Calculated properties

As measured, undoped Al4C3 (R-3m) has a band gap of 2.3 eV (single crystal, optical absorption). With LAK, we obtain for a substitutional Ag impurity at the Al site (site 1 of 2) in rhombohedral Al$_{4}$C$_{3}$ (1 in every 16 substituted) (remark: doubtful: the moment doesn't fit the electron count, so bands are partly filled on this k-mesh) a theoretical largest energy gap near the Fermi level of 0.585 eV and a theoretical ε(lowest unoccupied) − ε(highest occupied) of 0.000 eV.
With BEEF-vdW, we obtain for B$_{2}$NP in P$\bar{4}$m2 a m$_{e}$* of 0.35 m_0.
With GGA-PBEsol, we obtain for a (10$\bar{1}$0)-oriented slab of Ca$_{3}$Mg$_{3}$In$_{2}$Ga (≈14-Å-thick layer with the outermost Ca substituted by Ba, indices in the ordered crystal's lattice basis) (remark: doubtful) a density of states within about 0.2 eV of the Fermi energy of 0.641 states/eV per atom.
With r2SCAN meta-GGA, we obtain for the (001) facet of Ni$_{8}$Sb in I4/mmm (slab thickness = 5.4 Å) a specific surface energy of 2.03 J/m^2.
With SOGGA11, we obtain for the neutral Zn vacancy in La$_{2}$ZnO$_{2}$ in I4/mmm (25-atom supercell) a density of states within about 0.4 eV of the Fermi energy of 0.583 states/eV per atom.
Calculations on Y$_{2}$Pt$_{3}$ZnGa$_{4}$ in C222 with HISS yield a density of states within about 0.4 eV of the Fermi energy of 0.395 states/eV per atom.
With optPBE-vdW, we obtain for the neutral Cu vacancy (site 2 of 3) in Cu$_{5}$S$_{4}$ in I$\bar{4}$2m (Cu-rich limit, 36-atom supercell) (remark: doubtful: it includes the strain energy of another functional's geometry) a ΔE$_{f}$ of 1.05 eV.
With DD-r2SCANH, we obtain for a substitutional Ru impurity at the vanadium site in scheelite-type YVO$_{4}$ (1 in every 4 substituted) a theoretical ε(lowest unoccupied) − ε(highest occupied) of 2.813 eV, a net spin magnetisation per cell of 1 Bohr magnetons and a max. atomic spin moment m$_{s}$ of 0.687 Bohr magnetons.
Calculations on Ca$_{4}$Mg$_{6}$ZnIn$_{3}$ in P1 with HSE06 hybrid DFT yield a theoretical energy gap of 0.00 eV.
With HISS, we obtain for the (11$\bar{2}$0) facet of Ga$_{2}$Al$_{2}$NP$_{3}$ in R3m (slab thickness = 3.7 Å) a theoretical direct gap E$_{g}$,dir of 3.398 eV.
Calculations on the (0001) facet of ilmenite-type NaMnCl$_{3}$ (slab thickness = 12.3 Å) with DFT-LDA yield an ionization potential of 6.57 eV.
With MACE-MPA-0 (machine-learned potential), we obtain for Ta$_{3}$Zr$_{3}$GaBi$_{2}$ in P$\bar{6}$2m a ΔE$_{f}$ of -0.18 eV/atom.
With r2SCAN+D3(BJ)-ATM, we obtain for Ti$_{12}$Al$_{4}$C$_{7}$P in P$\bar{3}$m1 (intermediate pair configuration) (remark: doubtful) a defect pairing energy (negative when pairing is favourable) of 0.315 eV.
Calculations on SrLa$_{2}$Sn$_{2}$ in P4/mbm with AM05 (remark: without LO-TO splitting) yield a top zone-centre optical mode of 150 cm^-1.
Calculations on AlIn$_{2}$GaN$_{4}$ in I$\bar{4}$ with r2SCANh yield a theoretical energy gap of 2.00 eV.
With GGA-PBEsol, we obtain for neutral Sc on the Zn site in ScPdZn$_{4}$ in F$\bar{4}$3m (24-atom supercell) a density of states within about 0.4 eV of the Fermi energy of 0.647 states/eV per atom.